crystal, symmetry, system, theory, remark, result, experimental value
ordered Hf0.25Zr0.75S1.5Se0.5, R-3m, -, PBEsol, -, formation energy -1.5 eV per atom, -
tantalum ruthenium phosphide (TaRuP), Pnma, lattice fixed to that of TaFeP, BEEF-vdW, -, density of states within about 0.4 eV of the Fermi level 0.286 states/eV per atom, -
intermetallic Ti3Ta7, C2/m, -, PET-MAD-S 1.6 (machine-learned potential), -, bulk modulus 129 GPa, -
Fr2TiH6, P-3m1, -, r2SCAN, -, formation energy -0.1 eV per atom, -
intermetallic Mo5Ru3Ni2, Cm, under an applied pressure of 7.5 GPa, BEEF-vdW, -, density of states within about 0.2 eV of the Fermi level 0.937 states/eV per atom, -
intermetallic PdNi2Sn, P4/mmm, -, RPA@PBEsol, doubtful: it includes the strain energy of another functional's geometry, formation energy -0.3 eV per atom, -
Cu1 Np1 O1 P1, P4/nmm, uniaxial strain ε = +2.4% along [001], PBEsol, -, volume 14 Å³ per atom, "unstrained Cu1 Np1 O1 P1 (P4/nmm): volume = 14.57 Å³/atom (100 K, diffraction)"
ordered HfRhSb0.75As0.25, P-43m, -, r2SCAN, -, volume 20 Å³ per atom, -
RuPtCu2Al2, Fmm2, -, HSEsol, -, density of states within about 0.2 eV of the Fermi level 0.342 states/eV per atom, -
chromium nickel sulfide (CrNi2S4), P-1, -, PBEsol+DMFT, not the ground state, largest lasting moment of a d shell in the paramagnet 1.968 μB; largest instantaneous moment of a d shell 2.587 μB, -
strontium lead hydride (SrPbH6), R-3, -, HSE06, doubtful, calculated band gap 0.3 eV, -
thallium scandium fluoride (TlScF6), R-3, -, PBEsol, -, bulk modulus 11 GPa, -
Tl2O (thallium(I) oxide), R-3m, -, r2SCAN+D3(BJ), -, calculated band gap 0.8 eV, -
intermetallic TiCr2, Fd-3m, under an applied pressure of 16 GPa, PBEsol, -, volume 12 Å³ per atom, TiCr2 (P63/mmc) at ambient pressure: volume = 14.05 Å³/atom (diffraction)
IrMoO5, Pmma, -, r2SCAN, -, formation energy -1.4 eV per atom, -
iron iridium boride (Fe2IrB3), R32, -, LDA, -, density of states within about 0.2 eV of the Fermi level 0.541 states/eV per atom, -
lanthanum scandium zinc nitride (LaSc2ZnN), P4/mmm, -, LDA (VWN), -, density of states within about 0.2 eV of the Fermi level 0.863 states/eV per atom, -
C6H4Br2S, P2_1/c, -, rVV10, -, hole mass (harmonic mean over directions) 2.138 m_e, -
intermetallic Fe4CoPd2Ni, I4/mmm, ε_biax = +1.2% in the (001) plane, r2SCAN, -, volume 13 Å³ per atom, -
magnesium cadmium zinc selenide (MgCdZn4Se6), P3m1, -, HSE06, -, calculated smallest direct gap 2.030 eV; hole mass (harmonic mean over directions) 0.481 m_e, -
intermetallic Pt5Ni4Cu, P4/mmm, -, EAM (force field), -, volume 13 Å³ per atom, -
orthorhombic strontium molybdate(IV), -, uniaxial strain ε = -0.75% along [001], r2SCAN, -, volume 13 Å³ per atom, -
Cu1 O6 Sr1 Te1, P-31c, ε_biax = +2.4% in the (0001) plane, PBEsol, -, "density of states within about 0.4 eV of the Fermi level 0.512 states/eV per atom; energy relative to the unstrained cell 10.11 meV/atom; mean in-plane stress, positive in tension 5.095 GPa", -
intermetallic Mg2IrRhZn4, Amm2, -, r2SCAN, -, density of states within about 0.2 eV of the Fermi level 0.307 states/eV per atom, -